TaMgYSrO6 (P21, no. 4) / r2SCAN / formation energy: -3.40 eV/atom
W3MoNi4Pd4 (Pmmm) / r2SCAN / formation energy: -0.01 eV/atom
Mg22Ti6O27 (Cmmm) / r2SCAN / formation energy: -2.86 eV/atom
RhVO4 (I41md) / r2SCAN / formation energy: -1.83 eV/atom
GaCs3Se3 (C2/m, no. 12) / r2SCANh / formation energy: -1.32 eV/atom
Sn10Sr7As12 (P2/m, no. 10) / PBEsol / formation energy: -0.63 eV/atom
Ta4PdS8 (P63/mmc, no. 194) / r2SCAN / formation energy: -1.13 eV/atom
LaOBr (P4/nmm) / r2SCAN+rVV10 / formation energy: -3.33 eV/atom
Sc16O15 (R-3m) / r2SCAN+rVV10 / formation energy: -3.10 eV/atom
ordered Hf0.75Zr0.25C (Pm-3m, no. 221) / r2SCAN / formation energy: -1.06 eV/atom
Ir3W5Nb8 (Pmmm, no. 47) / r2SCAN / formation energy: -0.28 eV/atom
infinite-layer NiLaO2 / r2SCAN / formation energy: -2.45 eV/atom
In3GaO6 (R3) / r2SCAN / formation energy: -1.87 eV/atom
Cu21CoGe3 (Cmcm, no. 63) / r2SCAN / formation energy: 0.03 eV/atom
CsF (P63/mmc) / r2SCAN / formation energy: -2.85 eV/atom; vs measured: CsF (Fm-3m): formation enthalpy -553.4 kJ/mol (298.15 K, evaluated thermochemical data)
Mo3MgF20 (P-3, no. 147) / r2SCAN+U+rVV10 / formation energy: -2.68 eV/atom
TiPbO4 (Cmm2, no. 35) / r2SCAN+rVV10 / formation energy: -2.15 eV/atom
GaAsSe (Pnma, no. 62) / r2SCAN / formation energy: -0.50 eV/atom
Be2AlSbTe2 (Cc) / r2SCAN+rVV10 / formation energy: -0.34 eV/atom
Li3AgZn2Ge2O8 (P-4) / r2SCAN / formation energy: -1.78 eV/atom
rhombohedral mercury titanate (R3c, no. 161) / r2SCAN+rVV10 / formation energy: -2.16 eV/atom
Cs2MgBr2Cl2 (I4/mmm) / r2SCAN / formation energy: -2.12 eV/atom
Ir3Zn (P63/mmc) / r2SCAN / formation energy: 0.07 eV/atom
Al12Ir13Si16 (Pm-3m, no. 221) / PBEsol / formation energy: -0.68 eV/atom
FeCo3Sb4 (C2/m) / r2SCAN / formation energy: -0.01 eV/atom
chalcopyrite InGaP2 (I-42d) / HSE06+D3 / formation energy: -0.39 eV/atom
CaV3O8 (C2/m) / HSE06 / formation energy: -2.65 eV/atom
Mg2Ge (Pnma) / r2SCAN / formation energy: -0.26 eV/atom; vs measured: Mg2Ge (Fm-3m): formation enthalpy -120 kJ/mol (most negative of the published measurements)
Zn8Zr7Li (P4/mmm, no. 123) / r2SCAN / formation energy: -0.28 eV/atom
Ti2CO (R-3m, no. 166) / r2SCAN / formation energy: -1.96 eV/atom
Hg5Hf9C8 (P-3m1, no. 164) / r2SCAN / formation energy: -0.81 eV/atom
Pd3Ti (P63/mmc, no. 194) / r2SCAN / formation energy: -0.64 eV/atom